Simulation summary

Compound	Space group	System	observed	Theory	Remark	Result
Lu4PAsSb2	P2/m	-	-	HSE06	doubtful: it includes the strain energy of another functional's geometry	ΔE_f -1.4 eV atom⁻¹
titanium chromium aluminum carbide (TiCrAlC)	P-3m1, trigonal	-	-	LDA	-	average DOS within approximately ±0.2 eV of the Fermi level 0.457 states/eV per atom
Nb-Ni compound NbNi7	P-6m2, hexagonal	-	-	PBEsol	-	ΔE_f -0.1 eV atom⁻¹
Bi2O2Se	I4/mmm, tetragonal	+1.5% [100] uniaxial strain, lateral dimensions fixed	unstrained Bi2O2Se (I4/mmm): hole mass = 2.41 m_e (single crystal, longitudinal, ARPES)	OFR2	-	orientationally averaged effective hole mass (harmonic average) 0.520 m_0
Sc-Pd-Ag compound Sc2Pd3Ag	P4mm, tetragonal	(001)-plane biaxial strain: +1%	-	PBEsol	-	average DOS within approximately ±0.2 eV of the Fermi level 0.608 states/eV per atom; ΔE vs. the undeformed cell 1.543 meV atom⁻¹; mean in-plane normal stress in the tension-positive convention 1.548 GPa
magnesium silver cadmium telluride (MgAgCd2Te4)	Ama2, orthorhombic	-	-	vdW-DF-cx	-	average DOS within approximately ±0.4 eV of the Fermi level 0.472 states/eV per atom
scandium copper antimonide (ScCu4Sb2)	P42/mnm, tetragonal	-	-	PET-OMat-S (machine-learned potential)	-	shear modulus (VRH average) 16.06 GPa; Young's modulus (Voigt–Reuss–Hill average) 45.54 GPa; single-crystal elastic constant C11 105.4 GPa; single-crystal elastic constant C12 79.85 GPa; single-crystal elastic constant C13 79.73 GPa; single-crystal elastic constant C33 153.4 GPa
yttrium ruthenium boride (YRu12B6)	R-3m, rhombohedral	-	-	r2SCAN	-	ΔE_f -0.2 eV atom⁻¹